Computed values

PbCsI2Br perovskite (P4/mmm) was studied in PBEsol+D3(BJ), where its hole mass (harmonic mean over directions) equals 0.101 m_e.

Within r2SCAN, Zn2Te3O8 (C2/c) (remark: doubtful) is found to have a hole mass (harmonic mean over directions) of 4.291 m_e.

Within PBEsol, ScNaTe2 (I4/mcm) is found to have a lowest optical phonon at the zone centre (negative if imaginary) of 37.68 cm⁻¹.

MoSSe (P-6m2) (-2% biaxial strain in the (0001) plane) was studied in GFN1-xTB (tight binding) (remark: doubtful: it relaxed to a cell whose proportions differ from the given one's by over 8%), where its energy relative to the unstrained cell equals 8.298 meV/atom and its mean in-plane stress, positive in tension equals -3.627 GPa.

Within PBE+D4, γ-Si3N4 (Fd-3m) (+1% biaxial strain in the (001) plane) is found to have a calculated smallest direct gap of 3.198 eV. In experiments on unstrained Si3N4 (Fd-3m), the band gap is 4.85 eV (powder, soft X-ray emission and absorption).

MgGeSi2N4 (I-4) was studied in PET-OMat-S (machine-learned potential) (remark: without LO-TO splitting), where its highest zone-center phonon frequency equals 870 cm-1.

Within PBEsol, VNb4N5 (P-6m2) is found to have a density of states within about 0.2 eV of the Fermi level of 0.141 states/eV per atom.

YNi2B2C (I4/mmm) was studied in PET-OMat-S (machine-learned potential), where its formation energy equals -0.54 eV/atom.

Within PBE, Al3CuLa (I4mm) is found to have a lattice constant a of 4.294 Å, a lattice constant c of 10.74 Å, a density of 4.753 g/cm³ and a mean distance to the nearest neighbour of 2.610 Å.

SnAg2Au (Amm2) was studied in PBEsol, where its density of states within about 0.2 eV of the Fermi level equals 0.286 states/eV per atom.

BaTaO3 (P63/mmc) was studied in PET-MAD-S 1.6 (machine-learned potential), where its volume equals 14.5 Å³/atom.

ThCr2Si2-type Ba122 (+2% uniaxial strain along [110]) was studied in PBE (remark: doubtful), where its volume equals 19.9 Å³/atom. When unstrained BaFe2As2 (I4/mmm) is measured, the volume is 20.43 Å³/atom (293 K, diffraction).

SrRu2As2 (I4/mmm) was studied in PBEsol, where its volume equals 19.1 Å³/atom.

gallium(II) sulfide (GaS) (R-3m) (-1.2% biaxial strain in the (0001) plane) was studied in r2SCANh, where its calculated smallest direct gap equals 2.757 eV. When GaS (3-layer polytype, R-3m) is measured, the band gap is 2.55 eV (film, room-temperature photoluminescence).

TiZrBa2O6 (P4/mmm) (+3% uniaxial strain along [110], other dimensions held) was studied in PBEsol (remark: doubtful), where its hole mass (harmonic mean over directions) equals 1.297 m_e.

Within PBEsol, AlMnLa2O6 (C2/m) is found to have a volume of 11.3 Å³/atom.